GGA-PBE predicts that LaVO4 (P21/c) has a calculated least direct gap of 3.55 eV. r2SCANh predicts that tetragonal SrWO₄ has a calculated least direct gap of 5.90 eV. revPBE predicts that strontium tin selenide (SrSn₂Se₄) (Fdd2, orthorhombic) (remark: it relaxed far from the starting structure) has a calculated least direct gap of 1.39 eV. revTPSS gives thorium nitride (Th₃N₄) (R3̄m, rhombohedral) a calculated least direct gap of 1.89 eV. PBE0 predicts that iridarsenite (IrAs₂) (on the r2SCAN structure) has a calculated least direct gap of 2.18 eV. G₀W₀@r2SCAN, plus r2SCAN's shift by spin-orbit coupling predicts that β-SrCN₂ (on the r2SCAN structure) has a calculated least direct gap of 6.48 eV. G₀W₀@r2SCAN predicts that NaAsS2 (P21/c) (on the r2SCAN structure) has a calculated least direct gap of 2.57 eV. Experimentally, it has a band gap of 2.23 eV. r2SCANh predicts that Ge1 Mg2 Se4 (Pnma, orthorhombic) has a calculated least direct gap of 2.63 eV. As measured, it has a band gap of 2.02 eV (orthorhombic, single crystal). mTASK gives O21 Pb4 Se6 V2 (Fdd2, orthorhombic) (on the r2SCAN structure) a calculated least direct gap of 3.04 eV. G₀W₀@HSE06 gives zirconium selenide (ZrSe₃) (P2₁/m, monoclinic) (on the r2SCAN+rVV10 structure) a calculated least direct gap of 1.69 eV. vdW-DF3-opt2 gives griceite (LiF) a calculated least direct gap of 9.16 eV. As measured, LiF (Fm-3m) has a band gap of 13.6 eV (direct). G₀W₀@r2SCAN predicts that Ge1 In2 Li2 Se6 (Cc, monoclinic) (on the r2SCAN+rVV10 structure) has a calculated least direct gap of 2.75 eV. In experiments on Ge1 In2 Li2 Se6 (Cc), the band gap is 2.3 eV (powder). DD-RSH-CAM with spin-orbit coupling predicts that corundum-type Mg₄Ta₂O₉ (P3̄c1, trigonal) (on the r2SCAN structure) has a calculated least direct gap of 7.63 eV. mTASK predicts that hexagonal InGaO₃ (P6₃/mmc, hexagonal) (on the r2SCAN structure) has a calculated least direct gap of 3.58 eV. In the lab, InGaO3 (β-Ga2O3 type, C2/m) shows a band gap of 3.3 eV (approximate). B3LYP predicts that CoSb₃ skutterudite (on the r2SCAN structure) has a calculated least direct gap of 0.97 eV. When it is measured, the band gap is 0.04 eV (from Shubnikov-de Haas data, p-type). DD-RSH-CAM with spin-orbit coupling gives LaPO4 (P21/c) (on the r2SCAN structure) a calculated least direct gap of 9.65 eV. Experimentally, LaPO4 (P21/c) has an optical gap of 8.0 eV (host exciton creation energy near 10 K). r2SCAN0 predicts that Cs2 Ge3 Te8 Zn1 (P2₁2₁2₁, orthorhombic) (on the r2SCAN+rVV10 structure) has a calculated least direct gap of 1.92 eV. In experiments on Cs2 Ge3 Te8 Zn1 (P212121), the band gap is 1.07 eV (orthorhombic). PBE0 gives mercury indium selenide (HgIn₂Se₄) (I4̄, tetragonal) (on the r2SCAN+rVV10 structure) a calculated least direct gap of 2.04 eV. In experiments on HgIn2Se4 (I-4), the band gap is 1.58 eV (experimental column of Table 2). G₀W₀@r2SCAN gives NiO (Fm-3m) (on the r2SCAN+U structure) a calculated least direct gap of 4.00 eV. In the lab, NiO (R-3m) shows a band gap of 3.5 eV (4 K, optical reflectivity). mBJ gives cesium erbium zinc telluride (CsErZnTe₃) (Cmcm, orthorhombic) (on the r2SCAN+rVV10 structure) (remark: 4f levels left out) a calculated least direct gap of 2.12 eV. When CsErZnTe3 (Cmcm) is measured, the band gap is 2.12 eV (orthorhombic, approximate). evGW0 gives rock-salt LiBr (on the r2SCAN structure) a calculated least direct gap of 8.03 eV. When it is measured, the band gap is 7.6 eV (rock salt, mostly low-temperature values). DD-r2SCANH predicts that γ-Si₃N₄ (Fd3̄m, cubic) (on the r2SCAN structure) has a calculated least direct gap of 5.58 eV. Measurements on it find a band gap of 4.8 eV (c (cubic)). DD-RSH-CAM with spin-orbit coupling predicts that CsCuZrS3 (Cmcm) (on the r2SCAN structure) has a calculated least direct gap of 1.99 eV. Measurements on it find a band gap of 1.42 eV (diffuse reflectance). SCAN predicts that frankdicksonite (BaF₂) has a calculated least direct gap of 7.44 eV. When it is measured, the smallest direct gap is 11.0 eV (far-UV reflectance).